Calculated properties

(100) GaB₂N₃ surface (space group Imm2), 4.1 Å slab | HSE06@PBE | calculated band gap: 2.28 eV
Na2PtH4 (space group I4/mmm) | r²SCAN | calculated band gap: 2.53 eV
Th3P4-type hafnium(IV) nitride, neutral Liᵢ, 28-atom supercell, N-rich conditions | r2SCAN+rVV10 (remark: doubtful: it includes the strain energy of another functional's geometry) | defect formation energy: 4.11 eV
(010) IrTaSi surface (space group Pnma), 7.6 Å slab | rev-vdW-DF2 | work function: 5.10 eV
zinc-blende HgSe (space group F-43m), (110) surface, 6.7 Å film | GGA-PBEsol (remark: doubtful: it includes the strain energy of another functional's geometry) | surface energy: 0.23 J/m²
ordered MoS₁.₅Se₀.₅ (space group P2₁/m), two-dimensional (2D) nanosheet, 1-layer | r2SCAN+D3(BJ) (remark: doubtful) | ionization potential: 6.17 eV
BiSbSTe₂ (space group R3m), two-dimensional (2D) nanosheet, 1-layer | r2SCAN+D3(BJ) (remark: doubtful) | ionization potential: 5.02 eV
SiGeO4 (space group P-421m), (100) surface, 6.5 Å film | PBE+D3(BJ) | calculated smallest direct gap: 2.884 eV
pyrite-type rhodium ditelluride, I_Te, substituted fraction x = 1/16 | DFT-LDA (remark: doubtful: it includes the strain energy of another functional's geometry) | substitution energy: 0.15 eV
(11-20) NiCoSi₄ surface (space group R-3m), 5.7 Å slab | r²SCAN (remark: doubtful: it includes the strain energy of another functional's geometry) | surface energy: 1.82 J/m²
Sc2Ge2Te5 (space group P-3m1), neutral Sc vacancy, 36-atom cell, from the pure elements | SevenNet-l3i5 (machine-learned potential) (remark: doubtful: it includes the strain energy of another functional's geometry) | defect formation energy: 3.84 eV
(110) Heusler Co₂MnSb surface, 8.4 Å slab | GGA-PBEsol | mean distance to the nearest neighbour: 2.476 Å | distance between the film's outermost nuclei: 6.713 Å | shortest distance between two atoms: 2.389 Å
(11-20) InB₃P₂Sb₂ surface (space group R3m), 5.6 Å slab | r²SCAN | work function: 5.12 eV
ZrTiGe2 (space group P-6m2), (11-20) surface, 7.9 Å film | GGA-PBEsol (remark: doubtful: it includes the strain energy of another functional's geometry) | surface energy: 1.94 J/m²
Sn2Si3CGe4 (space group Imm2), In substituting for Si (site 3 of 3), 1 in 9 | GGA-PBE | lattice constant a: 3.878 Å | lattice constant b: 4.018 Å | lattice constant c: 28.78 Å | mean distance from the doped site to its 4 nearest neighbours: 2.585 Å | change in volume per atom: 1.918 %
SnGe2SeTe2 (space group P3m1), (11-20) surface, 8.4 Å film | GGA-PBE | ionization potential: 4.53 eV
Sc₂Sr₂CAs₂ (space group P-6m2), neutral V_Sc (6-fold site), simulation box of 28 atoms | r²SCAN | density of states within about 0.4 eV of the Fermi level: 0.467 states/eV per atom
ordered Zr₀.₂₅Hf₀.₇₅O₂ (space group P2/m), F_O (site 3 of 4), substituted fraction x = 1/16 | SevenNet-l3i5 (machine-learned potential) | substitution energy: 0.56 eV
NaHFCl (space group R3m), (11-20) surface, 8.1 Å film | PBE0@PBE | ionization potential: 8.71 eV
ordered Ge₂.₅Si₀.₅N₄ (space group Pm), neutral V_Ge (site 3 of 5), 28-atom supercell, referenced to the pure elements | DFT-LDA (remark: doubtful: it includes the strain energy of another functional's geometry) | defect formation energy: 10.23 eV
indium, slab cut parallel to the (110) plane, thickness of about 13 Å, with substitution of the outermost In by Ag | r²SCAN | density of states within about 0.2 eV of the Fermi level: 0.355 states/eV per atom
LiTi3S6 (space group P-3m1), neutral Ti-on-Li antisite, 40-atom cell | optB88-vdW | density of states within about 0.4 eV of the Fermi level: 0.471 states/eV per atom
(11-20) ordered Cd₀.₅Zn₀.₅Se surface (space group P3m1), 8.1 Å slab | GGA-PBE (remark: doubtful: it includes the strain energy of another functional's geometry) | surface energy: 0.23 J/m²
AlInO₃ (space group C2/m), neutral V_O (site 1 of 3), 30-atom supercell, referenced to the pure elements | MACE-MPA-0 (machine-learned potential) | defect formation energy: 5.29 eV
RuFe (space group Pm-3m), (110) surface, 10.5 Å film | vdW-DF-cx | density of states within about 0.2 eV of the Fermi level: 1.477 states/eV per atom | spin polarisation near the Fermi level: -3.97 % | largest spin moment on one atom: 2.834 μB
β-GaS (space group P63/mmc), sheet, 3 layers | HSE | ionization potential: 6.33 eV [experiment: GaS (P63/mmc): ionisation energy 6.5 eV (ultraviolet photoemission in ultrahigh vacuum)]
2H-lead diiodide, two-dimensional (2D) nanosheet, thickness of 4 layers | PBE+D3(BJ) | ionization potential: 6.13 eV
(100) copper antimony disulfide surface (space group Pnma), 12.0 Å slab | GGA-PBEsol | surface energy: 0.47 J/m²
ordered In₁.₅Ga₀.₅O₃ (space group R3), Pb_Ga, substituted fraction x = 1/4 | GGA-PBE (remark: doubtful) | net spin moment of the cell: 0.437 μB | largest spin moment on one atom: 0.089 μB
(110) potassium metal surface (space group Im-3m), 11.2 Å slab | WC | work function: 2.41 eV [experiment: work function 2.39 eV (single crystal, (110) face)]
SnSb₂Te₄ (space group R-3m), two-dimensional (2D) nanosheet, thickness of 2 layers | r²SCAN | calculated band gap: 0.46 eV
MgSr₂B₂S₆ (space group C2/m), N_S (3-fold site), substituted fraction x = 1/18 | PBE0 | calculated gap between filled and empty levels: 2.625 eV | net spin moment of the cell: 1 μB | largest spin moment on one atom: 0.383 μB